First-principles data

r2SCAN+rVV10 predicts that Li3ScI6 (C2) has a magnetization M of 0.00 Bohr magnetons per atom.
As measured, Fe2CuGe2 (Pmma) has a volume of 13.39 Å³/atom (diffraction). DFT (PBEsol) gives Fe2CuGe2 (Pmma) (compare: mixture) a GGA-PBEsol atomic volume of 12.69 Å³/atom, an energy of formation ΔEf (GGA-PBEsol) of -0.152 eV per atom and a maximum local magnetic moment (PBEsol) of 1.28 Bohr magnetons.
DFT (r2SCAN) predicts that Ni3Ge2 (R-3m) has a mass density of 8.24 g/cm³, an E_hull (compound itself excluded from the hull) of 6 meV/atom, an atomisation energy per atom of 4.59 eV per atom and a DOS(EF) of 0.60 per eV per atom.
DFT (r2SCAN) gives ScCd2 (P6/mmm) a mass density of 6.93 g/cm³, an E_hull (compound itself excluded from the hull) of -7 meV/atom, an atomisation energy per atom of 2.34 eV per atom and a DOS(EF) of 0.62 per eV per atom.
DFT (r2SCAN) gives CuAl7Ti8N16 (P-1) a magnetization M of 0.00 Bohr magnetons per atom.
HSE06 with spin-orbit coupling where it matters, over all directions gives orthorhombic ZnSiN2 (Pna21) a conduction-band effective mass of 0.36 m0.
DFT (r2SCAN) gives MgF2(001) surface (Pbca) a γ_surf of 0.79 J/m².
hybrid DFT (HSE06) gives Mg3BiSb (P3m1) a magnetization M of 0.00 Bohr magnetons per atom.
DFT (r2SCAN) gives Fe5Pd7(100) surface (P4/mmm) a γ_surf of 1.89 J/m².
r2SCAN+rVV10 predicts that the (110) surface of Zn4TeSe3 (P-43m) has an electron affinity (semilocal DFT) of 4.11 eV and a VBM depth below vacuum (semi-local functional) of 5.72 eV.
r2SCANh gives Mg4TiN4 (Cmcm) a cell volume per atom of 12.1 Å³/atom.
DFT (r2SCAN) predicts that the (210) surface of CoP (Pnma) has a γ_surf of 1.21 J/m².
the study of adsorption in HSE06+D4 (starting from r2SCAN's structures) gives the (110) surface of Cu2InGaTe4 (I-4) an energy of adsorption of CO from the D4-corrected HSE06 hybrid functional of -0.54 eV.
DFT (r2SCAN) gives AgPdO2 (Pmmm) a mass density of 7.50 g/cm³, an E_hull (compound itself excluded from the hull) of 37 meV/atom, an atomisation energy per atom of 3.55 eV per atom and a DOS(EF) of 0.38 per eV per atom.
DFT (r2SCAN) predicts that La3Pt2(10-11) surface (R-3) has a γ_surf of 0.82 J/m².
DFT (r2SCAN) gives Cu2Al2Te3Se(101) surface (C2) (remark: on (101), C next to Al, H to Te) an energy barrier for CH4 dissociation from the molecularly adsorbed state (r²SCAN) of 1.43 eV, a r2SCAN activation energy for CH4 dissociation from the gas phase of 1.366 eV, a r2SCAN energy of CH4 fragments coadsorbed on neighboring sites of 0.23 eV and a transition-state (TS) energy for CH4 splitting at the r2SCAN level of 1.37 eV.
DFT (r2SCAN) gives In3GaP4 (P-43m) a mass density of 4.60 g/cm³, an E_hull (compound itself excluded from the hull) of 17 meV/atom and an atomisation energy per atom of 3.35 eV per atom.
DFT (r2SCAN) gives a neutral Pd vacancy in Ti2MnPdSb2 (R3m) a vacancy-induced change in total magnetic moment of 0.11 Bohr magnetons.
r2SCAN0 gives Sn8Ge7TaF48 (Fmmm) (remark: the magnetic order is undecided) a magnetization M of 0.02 Bohr magnetons per atom.
r2SCAN+rVV10 gives K2Pd2Sn (R-3m) a cell volume per atom of 36.9 Å³/atom.
r2SCAN+rVV10 predicts that TaNb5C4 (C2/m) has a cell volume per atom of 13.0 Å³/atom.
r2SCAN+rVV10 gives Ga4SnSb2Se (I-42m) a magnetization M of 0.00 Bohr magnetons per atom.
DFT (r2SCAN) gives Ca4Al2Si2O11 (C2) a cell volume per atom of 10.8 Å³/atom.
RPBE gives PtAg2S(110) surface (Cmcm) an adsorption energy of CO calculated with the RPBE functional of -0.12 eV, an adsorption energy of COOH calculated with the RPBE functional of 0.30 eV and an E_ads(CO) − E_ads(COOH) (RPBE) of -0.42 eV.